DFT results

ordered Sn0.5Ge0.25Si0.25 (space group P3m1, no. 156)
functional: LDA
remark: doubtful: it includes the strain energy of another functional's geometry
formation energy per atom: 0.13 eV atom⁻¹

RuFe2Pt (space group P4/mmm, no. 123)
functional: SevenNet-l3i5 (machine-learned potential)
remark: doubtful: it relaxed to a cell whose proportions differ from the given one's by over 8%
average volume per atom: 13.5 Å³/atom

Ni
functional: GGA-PBEsol
C12: 183.0 GPa
C44: 152.7 GPa
maximum site-projected spin moment: 0.701 Bohr magnetons
Poisson's ratio (Voigt–Reuss–Hill average): 0.292
polycrystalline P-wave velocity: 6.314 km s⁻¹
transverse wave speed cT in a polycrystalline solid: 3.421 km s⁻¹
expt.: C12 = 147.3 GPa (single crystal, 293 K, adiabatic), C44 = 118.5 GPa (single crystal, magnetically saturated), ordered moment = 0.62 μB (for Ni, neutron scattering), Poisson's ratio = 0.3 (fcc, 298 K), longitudinal speed of sound = 6040 m/s, or 6.04 km/s (298 K), transverse speed of sound = 3.016 km/s (298 K, quasi-isotropic)

Zr3CN2 (space group C2/m, no. 12), C2/m-ordered, unlike-pair fraction 50%
functional: GGA-PBEsol
formation energy per atom: -1.66 eV atom⁻¹